{"compound": "rhombohedral ordered Sc0.5In0.5N", "space_group": "R-3m, No. 166", "method": "PBE", "average volume per atom [Å3/atom]": 12}
{"compound": "monoclinic ordered GaP0.25As0.5Sb0.25", "space_group": "Cm, No. 8", "method": "PET-MAD-S 1.6+D3(BJ) (machine-learned potential)", "remark": "without LO-TO splitting", "maximum zone-center phonon frequency (no LO-TO splitting) [cm⁻¹]": 348}
{"compound": "Y3Sc2InN6", "space_group": "Pm", "method": "PET-MAD-S 1.6+D3(BJ) (machine-learned potential)", "remark": "without LO-TO splitting", "maximum zone-center phonon frequency (no LO-TO splitting) [cm⁻¹]": 627}
{"compound": "monoclinic Pd3Ir2NiSi3", "space_group": "Pm, No. 6", "method": "SevenNet-l3i5 (machine-learned potential)", "remark": "without LO-TO splitting", "maximum zone-center phonon frequency (no LO-TO splitting) [cm⁻¹]": 403}
{"compound": "SrZn2N2", "space_group": "P2/m", "system": "+1.6% uniaxial strain along [100]", "method": "rev-vdW-DF2", "density of electronic states g(E) within roughly 0.2 eV on either side of the Fermi level [states/eV per atom]": 0.213, "elastic strain energy [meV/atom]": 1.222, "uniaxial stress (tension positive) [GPa]": 1.411}
{"compound": "tetragonal Pb2AlTaO6", "space_group": "P4/mmm, No. 123", "system": "+1% (001) biaxial strain", "method": "PBEsol", "hole eff. mass (directional harmonic avg.) [m0]": 0.466}
{"compound": "tetragonal lanthanum tantalate", "space_group": "P4/mmm, No. 123", "system": "at the lattice parameters of LuTaO4", "method": "PBE", "electron effective mass [m0]": 0.78}
{"compound": "hexagonal ZrBeSi", "space_group": "P63/mmc, No. 194", "method": "LDA", "lowest optical phonon frequency at Γ (imaginary shown as negative) [cm⁻¹]": 190.9}
{"compound": "Sc2GaAlS6", "space_group": "Cm", "method": "r2SCAN", "crystallographic density Dx [g/cm³]": 3.101, "average distance from each atom to its closest neighbor [angstrom]": 2.382, "lattice constant a [angstrom]": 14.45, "lattice parameter b [angstrom]": 3.684, "c-axis length [angstrom]": 7.951, "interaxial angle β in the conventional cell [degrees]": 106.4}
{"compound": "Ir2NiCoAl8", "space_group": "C222", "method": "PBEsol", "average volume per atom [Å3/atom]": 15}
{"compound": "trigonal SrCd2As2", "space_group": "P-3m1, No. 164", "system": "-2.4% (0001) biaxial strain", "method": "PBEsol", "lowest optical phonon frequency at Γ (imaginary shown as negative) [cm⁻¹]": 61.76}
{"compound": "monoclinic CuPdOSe", "space_group": "Cm, No. 8", "method": "PBEsol", "density of electronic states g(E) within roughly 0.4 eV on either side of the Fermi level [states/eV per atom]": 0.593}
{"compound": "monoclinic PbZn3SeSTe2", "space_group": "Cm, No. 8", "method": "PET-OMat-S (machine-learned potential)", "remark": "without LO-TO splitting", "maximum zone-center phonon frequency (no LO-TO splitting) [cm⁻¹]": 277}
{"compound": "ordered Sn0.375Ge0.625S0.375Se0.625", "system": "nanosheet", "method": "r2SCAN+rVV10", "remark": "doubtful", "IP [eV]": 5.0}
{"compound": "cubic VFeBi", "space_group": "F-43m, No. 216", "method": "r2SCAN", "lowest optical phonon frequency at Γ (imaginary shown as negative) [cm⁻¹]": 193.7}
{"compound": "MoReSe4", "space_group": "Cm", "method": "PBE+D3(BJ)", "average volume per atom [Å3/atom]": 20}
{"compound": "InGa2Sb3Te9", "system": "nanosheet", "method": "PBEsol", "ΔEf [eV/atom]": -0.1}
{"compound": "cubic NbNiSi", "space_group": "F-43m, No. 216", "method": "PBEsol", "density of electronic states g(E) within roughly 0.2 eV on either side of the Fermi level [states/eV per atom]": 0.895, "Fermi velocity averaged over the Fermi surface [10⁵ m/s]": 3.240}
{"compound": "tetragonal ordered Hf0.5Zr0.5Ge0.5Si0.5O4", "space_group": "I-4, No. 82", "system": "uniaxial strain ε = +2.25% along [100]", "method": "PBE", "hole eff. mass (directional harmonic avg.) [m0]": 1.408, "elastic strain energy [meV/atom]": 4.450, "uniaxial stress (tension positive) [GPa]": 6.387}
{"compound": "Sn2OH2", "space_group": "C2/m", "method": "rev-vdW-DF2", "minimum first-shell coordination distance d_min of Sn [angstrom]": 1.923, "longest Sn–X distance (X = first-shell neighbor) [angstrom]": 2.187}
{"compound": "trigonal Ga5AlN6", "space_group": "P31m, No. 157", "system": "+4.5% equibiaxial strain in (0001), other strain components zero", "method": "HSE06@PBE", "computed minimum direct band gap [eV]": 2.788}
{"compound": "rhombohedral Ni3SeO6", "space_group": "R3, No. 146", "method": "PET-OMat-S (machine-learned potential)", "remark": "without LO-TO splitting", "maximum zone-center phonon frequency (no LO-TO splitting) [cm⁻¹]": 627}
{"compound": "Sr3GeS", "space_group": "P3m1", "system": "on the lattice of Sr3GeSe", "method": "PBEsol", "average distance from each atom to its closest neighbor [angstrom]": 3.055, "⟨d⟩ from the S site to its 7 NNs [angstrom]": 3.359}
{"compound": "η-AuSn4", "space_group": "Ccce, No. 68", "method": "PBE", "lattice constant a [angstrom]": 6.671, "lattice parameter b [angstrom]": 11.96, "c-axis length [angstrom]": 6.555, "crystallographic density Dx [g/cm³]": 8.534, "average distance from each atom to its closest neighbor [angstrom]": 2.906, "expt.": "a = 6.547, b = 11.757, c = 6.496 Å (X-ray diffraction, on the paper's own axes); AuSn4 (η, PtSn4 type, Aea2): density 9.2 g/cm³"}
{"compound": "orthorhombic Tm3Mn3Sb4", "space_group": "Fdd2, No. 43", "method": "PBE", "average volume per atom [Å3/atom]": 23}
{"compound": "trigonal ordered Al0.5In0.5As", "space_group": "P-3m1, No. 164", "system": "at 1 gigapascals", "method": "LDA", "density of electronic states g(E) within roughly 0.2 eV on either side of the Fermi level [states/eV per atom]": 0.452}
{"compound": "orthorhombic Ga3PAs2", "space_group": "Imm2, No. 44", "method": "PET-OMAD-S (machine-learned potential)", "energy per atom referenced to the Pmn21 atomic arrangement [meV/atom]": -1.570}
{"compound": "orthorhombic GeSi2O6", "space_group": "C222, No. 21", "system": "+1.2% (100) biaxial strain", "method": "PBEsol", "elastic strain energy [meV/atom]": 1.980, "average in-plane stress (tensile positive) [GPa]": 2.004}
{"compound": "antifluorite sodium oxide", "system": "+1.5% [001]/[110] shear strain", "method": "PBEsol", "elastic strain energy [meV/atom]": 0.249, "τ [GPa]": 0.387}
{"compound": "Bi", "space_group": "C2/m", "method": "SCAN", "remark": "doubtful", "average volume per atom [Å3/atom]": 33, "expt.": "Bi (R-3m): volume 35.07 Å³/atom (78 K, diffraction)"}
{"compound": "tetragonal GeInGaSe4", "space_group": "I-4m2, No. 119", "method": "PET-OMat-S (machine-learned potential)", "lowest optical phonon frequency at Γ (imaginary shown as negative) [cm⁻¹]": -108.8}
{"compound": "monoclinic yttrium oxide", "space_group": "C2/m, No. 12", "system": "at 2 gigapascals", "method": "PBEsol", "crystallographic density Dx [g/cm³]": 5.736, "average distance from each atom to its closest neighbor [angstrom]": 2.249, "d_min(Y–any atom) [angstrom]": 2.179, "expt.": "Y2O3 (cubic, Ia-3) at ambient pressure: density 5 g/cm³ (theoretical density, X-ray and pycnometer)"}